Calculated properties

bismuth copper sulfide (BiCu₃S₃) [P2₁2₁2₁]
functional: MS2
remark: it relaxed far from the starting structure
average volume per atom: 18.1 Å³ per atom
experiment: volume 19.26 Å³/atom (diffraction)